{"formula": "GePd₂Si", "sg": "P2₁, no. 4", "xc": "PET-OMat-S (machine-learned potential)", "B_0 [GPa]": 111}
{"formula": "B₂V₃", "sg": "P4/mbm, no. 127", "case": "+3% shear strain between [001] and [100]", "xc": "PET-MAD-S 1.6 (machine-learned potential)", "energy difference ΔE with respect to the unstrained lattice [meV/atom]": 5.302, "shearing stress [GPa]": 5.855}
{"formula": "half-Heusler TiPtGe", "sg": "F-43m", "xc": "HSEsol", "calculated bandgap [eV]": 1.66}
{"formula": "GeO₆PbTiZr", "sg": "Pmm2, no. 25", "case": "on the lattice of SnPbZrTiO6", "xc": "HSE03", "remark": "doubtful: the step to a band edge, which was taken from another method's bands, may not hold here", "calculated bandgap [eV]": 2.73}
{"formula": "Cu₅Ni₂", "sg": "R-3m, no. 166", "case": "-2.4% biaxial strain in the (0001) plane", "xc": "SevenNet-0 (machine-learned potential)", "energy difference ΔE with respect to the unstrained lattice [meV/atom]": 11.61, "average of the two in-plane principal stresses (tension taken as positive) [GPa]": -7.464}
{"formula": "tetragonal zirconium(IV) oxide", "case": "-3.6% biaxial strain in the (110) plane", "xc": "mBJ", "m_e* [m0]": 0.93}
{"formula": "Sc2InGaSe6", "sg": "R3", "case": "-1% biaxial strain in the (0001) plane", "xc": "PBE", "remark": "doubtful: the gap is so narrow that the bands may be inverted", "m_e* [m0]": 0.46}
{"formula": "C₂SiTaTi₂", "sg": "P-6m2, no. 187", "case": "+1.6% uniaxial strain along [11-20]", "xc": "LDA", "calculated bandgap [eV]": 0.00}
{"formula": "alpha-gallium(III) phosphate", "sg": "P3₁21, no. 152", "measured": "band gap = 7.1 eV", "xc": "LDA", "calculated bandgap [eV]": 4.70}
{"formula": "GdMnSb₃", "sg": "Pbcm, no. 57", "xc": "PBE+U", "a-axis length [Å]": 12.90, "b-axis length [Å]": 6.207, "c-axis lattice parameter [Å]": 6.054}
{"formula": "GaAlBN3", "sg": "P3m1", "xc": "PET-OMat-S (machine-learned potential)", "ΔH_f [eV atom⁻¹]": -0.75}
{"formula": "HfZrGe2O8", "sg": "I-4", "case": "+3% biaxial strain in the (001) plane", "xc": "PBE", "average of the two in-plane principal stresses (tension taken as positive) [GPa]": 12.01}
{"formula": "Al₂Ge₂La", "sg": "P-3m1, no. 164", "case": "-1.5% biaxial strain in the (0001) plane", "measured": "unstrained Al2Ge2La (P-3m1): a = 4.297, c = 7.013 Å (powder, X-ray diffraction)", "xc": "PBEsol", "a-axis length [Å]": 4.210, "c-axis lattice parameter [Å]": 7.044, "D_calc [g/cc]": 5.194, "mean nearest-neighbour distance [Å]": 2.635, "shortest bond length from Al to its first coordination sphere [Å]": 2.523, "longest Al–neighbour distance in the first coordination sphere [Å]": 2.578}
{"formula": "Al₂AsP", "sg": "Pm, no. 6", "xc": "PBEsol", "m_e* [m0]": 0.31}
{"formula": "SnPb3Se4", "sg": "Pm-3m", "xc": "PBEsol", "ΔH_f [eV atom⁻¹]": -0.50}
{"formula": "cubic SrTiO3", "sg": "Pm-3m", "measured": "volume = 11.85 Å³/atom (diffraction)", "xc": "PET-OMAD-S+D3(BJ) (machine-learned potential)", "volume [Å³ per atom]": 11.5}